First-principles data

compound; space group; system; functional; remark; result; measured
RbUCl₆; R3̄, no. 148; -; r2SCAN+rVV10; -; bulk modulus 15 GPa; -
rhombohedral bismuth triselenide; -; -; r2SCAN+D4; -; bulk modulus 31 GPa; bulk modulus 32.9 GPa (powder, equation-of-state fit)
PbSnTe₂; R3̄m, no. 166; -; r2SCAN+rVV10; -; "density 7.32 g/cm³; energy above competing phases 5 meV/atom; cohesive energy 3.28 eV/atom"; -
La2RuN3; Immm; -; r²SCAN; -; net magnetic moment 0.00 μB/atom; -
DyAgTe₂; P4̄2₁m, no. 113; neutral tellurium vacancy defect (VTe), at the Te-rich extreme; r2SCAN+rVV10; -; formation energy 3.07 eV; -
L21 TmPd₂In; -; -; r²SCAN; -; "shear modulus 41 GPa; Young's modulus 110 GPa"; -
Fe₃Ga₂; R3̄m, no. 166; double counting: fixed, kelvin: 600; r2SCAN+DMFT at 600 K with a fixed double counting, paramagnetic; -; "paramagnet's gap by DMFT 0.0 eV; paramagnet's largest lasting local moment along one axis by DMFT 1.40 μB"; -
Li₅Nb₆O₁₈; P1, no. 1; -; r²SCAN; -; formation energy -2.71 eV/atom; -
strontium metasilicate; P1̄, no. 2; -; HSE; -; calculated least direct gap 6.19 eV; -
Hg8Zn3FeTe12; P1; -; r2SCANh; -; calculated band gap 0.84 eV; -
erbium vanadate; I4₁/amd, no. 141; -; r²SCAN; 4f moments left out; net magnetic moment 0.00 μB/atom; -
Co₅Ga₃; Cmmm, no. 65; -; r²SCAN; -; "shear modulus 90 GPa; Young's modulus 234 GPa"; -
K4MnO4; P-1; -; r2SCAN+U; -; formation energy -1.69 eV/atom; -
La₃ZrPd₁₂; P4/mmm, no. 123; -; r²SCAN; -; "density 10.37 g/cm³; energy above competing phases 5 meV/atom; cohesive energy 4.99 eV/atom; states at Fermi level 0.21 per eV per atom"; -
BaSnGe₃O₉; P6̄c2, no. 188; -; r²SCAN; -; net magnetic moment 0.00 μB/atom; -
Li2MgZrO4; Imm2; -; r2SCAN+rVV10; -; "depth of the self-trapped hole's level 2.20 eV; hole self-trapping energy 0.77 eV"; -
titanium(IV) selenide; R3̄m, no. 166; -; r2SCAN+rVV10; -; formation energy -1.27 eV/atom; -
Pr₁₅InI₁₆O₈₀; C2, no. 5; -; r²SCAN; 4f moments left out; net magnetic moment 0.00 μB/atom; -
AsS₂; C2, no. 5; -; r²SCAN; -; formation energy -0.12 eV/atom; -
Er₂CuAl; Fm3̄m, no. 225; (111) surface plane; r2SCAN+rVV10; -; surface energy 1.41 J/m2; -
K₂Cu₂SnTe₄; Fmm2, no. 42; -; r2SCAN+rVV10; -; volume 28.9 Å³/atom; -
CaNiAl₉; P6₃/mmc, no. 194; -; r²SCAN; -; "density 2.94 g/cm³; energy above competing phases 2 meV/atom; cohesive energy 3.81 eV/atom; states at Fermi level 0.29 per eV per atom"; -
Hf2Te3; R-3; (10-11) surface; r2SCAN+rVV10; -; work function 4.14 eV; -
Zr₂CuGa₃; Cm, no. 8; -; r²SCAN; -; volume 16.8 Å³/atom; -